formula, symmetry, system, functional, remark, highest optical phonon frequency at Γ [1/cm], experiment
w-BN, P63mc, +0.75% shear strain between [11-20] and [1-100], non-SCC DFTB (tight binding), without LO-TO splitting, 963, "unstrained BN (hexagonal, P63/mmc): highest zone-centre phonon 1370 cm⁻¹ (Lorentz oscillator parameters from literature infrared data)"
Mg4IrCu, I422, -, vdW-DF-cx, without LO-TO splitting, 323, -